formula & space group & case & measured & method & remark & computed band gap [eV] \\
\hline
alpha-GeSe & Pnma & sheet, 4 layers & GeSe (Pnma): band gap = 1.26 eV (nanostructure, 4 layers, diffuse reflectance) & rev-vdW-DF2 & - & 0.83 \\
ordered Ga$_{0.5}$Al$_{0.5}$N(11$\bar{2}$0) surface & R3m, no. 160 & film 7.8 angstroms in thickness & - & DFT (PBEsol) & - & 1.90 \\
ordered ZrBr$_{2.5}$Cl$_{1.5}$ & P1, no. 1 & - & - & HSE06@PBE & - & 4.21 \\
ordered PbS$_{0.5}$Se$_{0.5}$ & Pmn2$_{1}$, no. 31 & - & PbS0.5Se0.5 (alloy, Fm-3m): band gap = 0.33 eV (300 K) & DFT-LDA & doubtful: the gap is so narrow that the bands may be crossed or inverted & 0.14 \\
wurtzite silicon carbide & - & - & band gap = 3.33 eV (2H, indirect) & HSE06@PBE & - & 3.20 \\
211 MAX phase Zr$_{2}$CAl(10$\bar{1}$0) surface & - & film 8.5 angstroms in thickness & - & DFT (PBE) & - & 0.00 \\
Hf4BNO2 & P2/m & - & - & AM05 & - & 0.00 \\
PtPdGe$_{2}$(100) surface & Pmn2$_{1}$, no. 31 & film 3.7 angstroms in thickness & - & DFT (PBE) & - & 0.00 \\
magnesium (Mg) & Fm$\bar{3}$m, no. 225 & (311) surface plane, film 8.1 angstroms in thickness & bulk Mg (hex, P63/mmc): band gap = 0 eV (a metal, no gap) & DFT (PBEsol) & - & 0.00 \\
Pb$_{3}$S$_{2}$Se(100) surface & Imm2, no. 44 & film 8.6 angstroms in thickness & - & HSE06@PBE & - & 1.77 \\
antifluorite lithium selenide & Fm$\bar{3}$m, no. 225 & - & - & PBE0@PBE & - & 4.47 \\
PtZnAl$_{4}$ & - & (100)-oriented slab, ca. 9 Å thick & - & DFT-LDA & - & 0.00 \\
ordered Sn$_{0.25}$Ge$_{0.75}$Se & P2$_{1}$/m, no. 11 & - & - & HSE06 hybrid DFT & - & 0.86 \\
Al3As2Sb & I-4m2 & (100) surface, 4.2 Å film & - & HSE06 hybrid DFT & - & 2.13 \\
BeZn$_{2}$S$_{3}$(11$\bar{2}$0) surface & P3m1, no. 156 & film 5.5 angstroms in thickness & - & DFT-LDA & - & 2.35 \\
ordered Si$_{1.5}$Ge$_{0.5}$C(110) surface & C222$_{1}$, no. 20 & film 9.1 angstroms in thickness & - & DFT (PBE) & - & 0.49 \\